Computed values

Formula & Symmetry & Case & Functional & Remark & Result & measured \\
\hline
BiSbO4 & Cmmm, orthorhombic & uniaxial strain ∥ [001]: +1.6% & PBE+D3 & - & ΔE vs. the undeformed cell 2.332 meV/atom; σ (uniaxial, tension positive) 3.107 GPa & - \\
NiFe & C2/m, monoclinic & uniaxial strain ∥ [001]: -1.6% & PBE & - & V/N 11.3 Å^3/atom & unstrained NiFe (P4/mmm): volume = 11.49 Å³/atom (diffraction) \\
WNbS4 & P-6m2, hexagonal & +0.5% (0001) biaxial strain & PBE+D3(BJ) & - & V/N 18.2 Å^3/atom & - \\
Cu11Ni & P-6m2, hexagonal & - & PET-OMat-S (machine-learned potential) & - & E_form 0.01 eV atom⁻¹ & - \\
Sr2ZrSnO6 & C2/m, monoclinic & -0.75% (001) biaxial strain & SevenNet-0 (machine-learned potential) & - & ΔE vs. the undeformed cell 1.220 meV/atom; mean biaxial stress (tension positive) -1.851 GPa & - \\
Cd2InC & Cmcm, orthorhombic & - & PBE & - & calculated density 6.667 g/cm³; avg. NN distance r_NN 2.493 Å; unit-cell parameter a 3.994 Å; cell length b 21.12 Å; cell length c 4.153 Å; ⟨d_NN⟩ (C site, 6-fold coordination) 2.504 Å & - \\
B1 ScAs & - & - & PBE & - & calculated density 4.815 g/cm³; avg. NN distance r_NN 2.745 Å; unit-cell parameter a 5.489 Å; ⟨d_NN⟩ (As site, 6-fold coordination) 2.745 Å & a = 5.49 Å (rock-salt) \\
ordered Al0.5In0.5 & P4/mmm, tetragonal & - & LDA & - & V/N 20.4 Å^3/atom & - \\
SrBaZr2O6 & I-42m, tetragonal & - & rigid-ion Morse (force field) & - & c44 77.80 GPa & - \\
rhombohedral KNbO3 & R3m, rhombohedral & -1% (0001) biaxial strain & LDA & doubtful: the result may have an error that comes from the set-up or the analysis & hole conductivity effective mass (directional harmonic mean) 1.415 m₀ & - \\
InSe & - & sheet & LDA & - & lowest optical-branch frequency at the BZ center (negative for an imaginary mode) 37.41 cm-1 & - \\
L12 Au3Pd & Pm-3m, cubic & - & PBEsol & - & E_form -0.06 eV atom⁻¹ & Au3Pd (alloy, Fm-3m): formation enthalpy = -32 kJ/mol (298 K, direct reaction calorimetry) \\
SiTeO4 & Cmmm & - & AM05 & - & calculated energy gap 0.35 eV & - \\
TiV2NbO8 & Pmmm, orthorhombic & - & SevenNet-l3i5 (machine-learned potential) & - & V/N 11.1 Å^3/atom & - \\
Hf2PtGa & Pmmm, orthorhombic & - & LDA & - & N(E) within ~0.4 eV of E_F 0.838 states/eV per atom & - \\
BN & - & sheet & non-SCC DFTB+LJ (tight binding) & - & calculated energy gap 3.93 eV & - \\